{"compound": "WMo3S2Te6", "space_group": "Imm2", "system": "-0.75% uniaxial strain along [100]", "method": "rev-vdW-DF2", "volume [Å³ per atom]": 23.5}
{"compound": "FeCo2", "space_group": "R3m", "system": "biaxially strained by -3% in the (10-10) plane", "method": "DFT-PBEsol", "lattice constant c [Å]": 10.69, "density [g/cm³]": 9.043, "mean distance to the nearest neighbour [Å]": 2.332, "shortest distance from Fe to its first shell of neighbours [Å]": 2.207, "longest distance from Fe to its first shell of neighbours [Å]": 2.851, "strain normal to the (10-10) plane [%]": 2.514}
{"compound": "rhombohedral GeTe", "method": "DFT (LDA)", "volume [Å³ per atom]": 26.0, "measured": "GeTe (Fm-3m): volume = 27.16 Å³/atom (diffraction)"}
{"compound": "TiO2", "space_group": "P42/nmc", "system": "on the lattice of HfO2", "method": "DFT-PBEsol", "remark": "without LO-TO splitting", "highest zone-center phonon [cm⁻¹]": 577, "measured": "unstrained TiO2 (rutile, P42/mnm): highest zone-centre phonon = 826 cm⁻¹ (B2g, highest Raman-active mode)"}
{"compound": "Ta2Nb2VN5", "space_group": "C2/m", "system": "at a pressure of 9 GPa", "method": "DFT-PBEsol", "longest distance from Ta to its first shell of neighbours [Å]": 2.168, "change in volume [%]": -2.510}
{"compound": "TaNbO4", "space_group": "Cmmm", "system": "at a pressure of 20 GPa", "method": "DFT-r2SCAN", "volume [Å³ per atom]": 11.0}
{"compound": "CoIr2Si6", "space_group": "P-3m1", "system": "under uniaxial strain of +2% in the [1-100] direction, other dimensions fixed", "method": "DFT-PBE", "mean distance to the nearest neighbour [Å]": 2.402, "shortest distance from Si to its first shell of neighbours [Å]": 2.308, "longest distance from Si to its first shell of neighbours [Å]": 2.964}
{"compound": "Rb3NbO8", "space_group": "I-42m", "method": "DFT (LDA)", "remark": "doubtful: it includes the strain energy of another functional's geometry", "formation energy [eV per atom]": -1.70}
{"compound": "TaNb2P3", "space_group": "P-6m2", "method": "PET-OMat-S (machine-learned potential)", "volume [Å³ per atom]": 16.1}
{"compound": "Ta3Te5Se", "space_group": "Cm", "method": "PET-OMat-S (machine-learned potential)", "lowest optical phonon at the zone centre (negative if imaginary) [cm⁻¹]": 59.04}
{"compound": "PbFCl", "space_group": "F-43m", "method": "PET-OMat-S (machine-learned potential)", "volume [Å³ per atom]": 24.1, "measured": "PbFCl (P4/nmm): volume = 20.31 Å³/atom (diffraction)"}
{"compound": "Na6Co2O5", "space_group": "P4_2/mnm", "method": "DFT-r2SCAN", "magnetic moment [μB per atom]": 0.00}
{"compound": "TaTe4", "space_group": "P4/mcc", "method": "PET-OMat-S (machine-learned potential)", "shear modulus (Hill average) [GPa]": 11.45, "Young's modulus (Hill average) [GPa]": 30.55, "elastic constant C11 [GPa]": 40.11, "elastic constant C12 [GPa]": 32.42, "elastic constant C13 [GPa]": 6.77, "elastic constant C33 [GPa]": 111.7}
{"compound": "Ga5PAs3Sb", "space_group": "R3m", "method": "DFT-PBEsol", "density [g/cm³]": 5.180, "mean distance to the nearest neighbour [Å]": 2.439, "lattice constant a [Å]": 4.037, "lattice constant c [Å]": 49.48, "mean distance from the Ga site to its 4 nearest neighbours [Å]": 2.474}
{"compound": "MoW3S8", "space_group": "Imm2", "system": "-0.8% biaxial strain in the (001) plane", "method": "PBE+D3(BJ)", "calculated band gap [eV]": 0.81, "measured": "Mo0.25W0.75S2 (alloy, P63/mmc): optical gap = 1.9 eV (1 layer, reflectance contrast at room temperature)"}
{"compound": "Y2HfGeO7", "space_group": "Cm", "method": "SevenNet-0 (machine-learned potential)", "volume [Å³ per atom]": 15.5}